We ran revPBE on B<sub>C</sub> (site 1 of 3) in W<sub>3</sub>Nb<sub>3</sub>C<sub>5</sub> (Cm) (20% B doping) and found that its density of electronic states g(E) within roughly 0.4 eV on either side of the Fermi level is 0.400 states/eV per atom. We ran DFT (PBE) on the (11-20) surface of Ge2SiC (P3m1) (3.6 Å film) and found that its E<sub>vac</sub> − E<sub>CBM</sub> is 4.38 eV. When a neutral Au vacancy (4-fold site) in CsAuBr3 perovskite (I4/mmm) (30-atom cell, from the pure elements) is calculated with DFT (LDA) (remark: doubtful), the E<sub>f</sub> is 0.25 eV. We ran DFT (PBE) on Pt<sub>3</sub>Sc<sub>2</sub>Si<sub>2</sub> (Pbam) and found that its unit-cell parameter a is 6.415 Å, its b lattice parameter is 8.741 Å and its lattice constant c is 4.068 Å. Experimentally, it has a = 6.349, b = 8.68, c = 4.032 Å (298 K, diffraction, on the paper's own axes). We ran rev-vdW-DF2 on Br<sub>Se</sub> (next to 3 Zr) in ZrHfSe<sub>4</sub> (P-3m1) (biaxial ε<sub>∥</sub> = +1.5% on (0001), 25% Br) and found that its unit-cell parameter a is 3.784 Å, its lattice constant c is 12.45 Å, its mean dopant-site bond length (CN = 3) is 2.815 Å and its ΔV<sub>atom</sub>/V<sub>atom</sub> is 1.571 %. When Mg3Zn5Te8 (Cm) is calculated with PET-MAD-S 1.6 (machine-learned potential), the G<sub>VRH</sub> is 17.40 GPa, the E<sub>VRH</sub> is 45.84 GPa, the Γ-point frequency of the computational cell's topmost phonon branch is 270.9 cm⁻¹ and the MgTe–ZnTe mixing energy (P63mc endmembers as reference) is 12.57 meV/atom. We ran DFT (PBEsol) on W<sub>3</sub>Nb (Cmmm) and found that its density of electronic states g(E) within roughly 0.2 eV on either side of the Fermi level is 0.407 states/eV per atom, its average electron speed at the Fermi level is 7.490 10⁵ m/s, its G<sub>VRH</sub> is 130.3 GPa, its E<sub>VRH</sub> is 339.2 GPa, its Poisson's ratio (Voigt–Reuss–Hill average) is 0.301 and its isotropic aggregate V<sub>P</sub> is 5.245 km/s. We ran DFT (PBEsol) on the (111) surface of alpha′-Ag3In (Pm-3m) (9.6 Å film) and found that its density of electronic states g(E) within roughly 0.2 eV on either side of the Fermi level is 0.391 states/eV per atom. When a (001)-oriented surface of tantalum disilicide (TaSi<sub>2</sub>) (I4/mmm) (8.2 Å thick layer) is calculated with DFT (PBE), the average nearest-neighbor distance is 2.561 Å, the z<sub>max</sub> − z<sub>min</sub> of the slab's atomic positions is 6.373 Å and the minimum nearest-neighbour distance is 2.546 Å. When Si<sub>5</sub>C<sub>3</sub>Ge<sub>2</sub> (Cm) is calculated with DFT (LDA), the V/N is 13.4 A^3/atom. We ran DFT (PBEsol) on hafnium mononitride (HfN) (P-6m2) and found that its density of electronic states g(E) within roughly 0.4 eV on either side of the Fermi level is 0.623 states/eV per atom. We ran DFT (r2SCAN) on Zr2VW3Si3 (Amm2) and found that its density of electronic states g(E) within roughly 0.4 eV on either side of the Fermi level is 0.658 states/eV per atom and its ZrWSi–VWSi mixing energy (P-62m endmembers as reference) is 33.37 meV/atom. When TiSiC2 (P3m1) is calculated with PET-OMAD-S+D3(BJ) (machine-learned potential), the ΔE<sub>f</sub> is -0.11 eV/atom. When a sheet of W2Se3S (Cm) (1 layer) is calculated with PBE+D3(BJ), the cleaving energy is 0.58 J/m². We ran DFT (PBE) on the (111) surface of Ru3Pt (Pm-3m) (4.4 Å film) and found that its density of electronic states g(E) within roughly 0.2 eV on either side of the Fermi level is 1.510 states/eV per atom. We ran DFT (PBE) on TiZrN<sub>2</sub> (R-3m) and found that its ΔE<sub>f</sub> is -1.70 eV/atom. When the (010) surface of TiSi (Cmmm) (8.4 Å film) is calculated with DFT (PBE), the electron work function is 3.60 eV. When the GaAlO<sub>3</sub> (0001) surface (R-3) (8.8 Å thick layer) is calculated with DFT (PBEsol), the IP is 6.66 eV. When a two-dimensional structure of bulk Janus 3R-MoSSe (layer count 2) is calculated with DFT (LDA), the theoretical minimum direct band gap is 1.227 eV. We ran DFT (PBEsol) on AgPtMg<sub>2</sub> (P4/mmm) and found that its lowest zone-center optical phonon frequency (negative if imaginary) is 89.36 cm⁻¹. We ran DFT (PBEsol) on HfZrN2 (P-6m2) (remark: without LO-TO splitting) and found that its top zone-centre optical mode is 657 cm⁻¹. We ran DFT (LDA) on a neutral Al vacancy (site 3 of 4) in kyanite (Al2SiO5) (P-1) (32-atom cell) and found that its M<sub>tot</sub> per cell is 3 μB and its largest single-site spin moment (m<sub>max</sub>) is 0.304 μB. We ran DFT (PBE) on the marcasite-type ruthenium diarsenide (010) surface (12.3 Å thick layer) and found that its IP is 5.01 eV. When the (100) surface of RuCoNi (P21/m) (8.7 Å film) is calculated with DFT (PBE), the electron work function is 4.72 eV. We ran DFT (LDA) on the ZnHg<sub>4</sub>Te<sub>5</sub> (100) surface (I-4m2) (7.0 Å thick layer) (remark: doubtful: it includes the strain energy of another functional's geometry) and found that its surface energy per unit area is 0.28 J/m². We ran BLYP on the TiGeO<sub>4</sub> (010) surface (Cmmm) (13.0 Å thick layer) and found that its IP is 7.41 eV. When VNbC (P2<sub>1</sub>/m) is calculated with optB88-vdW, the density of electronic states g(E) within roughly 0.2 eV on either side of the Fermi level is 0.577 states/eV per atom. When Al<sub>2</sub>Ga<sub>4</sub>P<sub>5</sub>N (C2) is calculated with DFT (PBEsol), the directional harmonic mean hole mass ⟨1/m<sub>h</sub>*⟩⁻¹ is 0.261 m0, the G<sub>VRH</sub> is 55.01 GPa, the E<sub>VRH</sub> is 138.6 GPa, the Γ-point frequency of the computational cell's topmost phonon branch is 584.1 cm⁻¹, the Ga<sub>2</sub>AlN<sub>3</sub>–Ga<sub>2</sub>AlP<sub>3</sub> mixing energy (I-4m2 endmembers as reference) is 69.75 meV/atom and the Poisson's ratio (Voigt–Reuss–Hill average) is 0.260. When the SnSrSe<sub>2</sub> (11-20) surface (R-3m) (4.4 Å thick layer) is calculated with HSE06@PBE, the theoretical energy gap is 2.69 eV. When a (001) surface slab of PtCo (~9 Å thick ({311} of the parent cubic lattice), outermost Pt replaced by Ir) is calculated with DFT (LDA), the electron work function is 5.09 eV. We ran DFT (PBEsol) on AlGa<sub>3</sub>N<sub>4</sub> (Pm) and found that its theoretical energy gap is 2.37 eV. In experiments on Al0.25Ga0.75N (alloy, amorphous), the optical gap is 4.1 eV (film, from transmission cutoff near 300 nm, UV-visible transmission). We ran PBE+D3(BJ) on V substituting for Hf in HfTe2 (P-3m1) (1 in 9) (remark: doubtful) and found that its ΔE<sub>sub</sub> is 1.83 eV.